Compound; Space group; Case; observed; Method; Remark; Result
trigonal Ga2SeS; P3m1; v_Se^{×} (site 1 of 4), 48-atom cell, from the pure elements; -; LDA; doubtful: it includes the strain energy of another functional's geometry; E_form 2.8 eV
Na4MgTe2Cl2; I4/mmm; -; -; PET-OMat-S+D3(BJ) (machine-learned potential); -; "elastic stiffness c44 13.58 GPa; polycrystalline Poisson's ratio ν (Hill average) 0.262; polycrystalline longitudinal elastic wave velocity vl 4.106 km/s; polycrystalline transverse sound velocity 2.332 km/s; Debye characteristic temperature from elastic data 265.0 K"
trigonal NiCo2SiGe; P3m1; (11-20) face, 7.6 Å film; -; GGA-PBEsol; -; vacuum work function 4.9 eV
orthorhombic GaAlP2; Pmc21; In_Al, 1 in 8; -; GGA-PBE; -; "unit cell dimension a 3.902 Å; cell length b 6.758 Å; lattice parameter c 6.422 Å; average bond length at the dopant site (4 nearest neighbors) 2.536 Å; change in average atomic volume 1.476 %"
rhombohedral HgZnS2; R3m; v_S^{×} (next to 3 Hg and 1 Zn), 28-atom cell, from the pure elements; -; r²SCAN; -; E_form 0.8 eV
triclinic SnGeSi4; P-1; -; -; GGA-PBE; doubtful: it includes the strain energy of another functional's geometry; mixing enthalpy with respect to C2/m GeSi2 and C2/m SnSi2 3.305 meV atom⁻¹
CaF2-type CoSi2; -; -; -; GGA-PBE; -; near-Fermi-level density of states (DOS, window half-width ≈ 0.4 eV) 0.326 states/eV per atom
willemite-II Si3N4; -; v_Si^{×}, 28-atom cell; -; GGA-PBE; -; "total magnetization of the cell 4 μB; largest atomic spin magnetic moment 0.705 μB"
tetragonal Ni2B; I4/mcm; (101) face, 4.8 Å film; -; GGA-PBE; doubtful; near-Fermi-level density of states (DOS, window half-width ≈ 0.2 eV) 0.533 states/eV per atom
SrCa5SnGeO2; Amm2; -; -; SevenNet-0 (machine-learned potential); -; formation energy from the elements -1.6 eV/atom
Th2SiGe; Pmc21; (010) surface, 17.6 Å film; -; r²SCAN; -; vacuum work function 3.3 eV
cubic Y2Zr2O7; Fd-3m; -; -; PW91; -; electron band mass 0.73 m₀
tetragonal Be3Ni; I4/mmm; -; -; GGA-PBEsol; -; "unit cell dimension a 3.127 Å; lattice parameter c 6.794 Å"
TaS2; -; v_S^{×} in a sheet, under +4% of biaxial strain in its plane, 36-atom cell, S-rich; -; PET-OMat-S (machine-learned potential); -; E_form 2.0 eV
alpha-GeS; -; atomically thin sheet, 3 layers; GeS (orthorhombic layered, Pnma): ionisation energy 5.74 eV (XPS); rev-vdW-DF2; -; ionisation energy 5.1 eV
trigonal GaAlAsSb; P3m1; (11-20) face, 8.4 Å film; -; GGA-PBEsol; doubtful: it includes the strain energy of another functional's geometry; specific surface energy 0.5 J/m²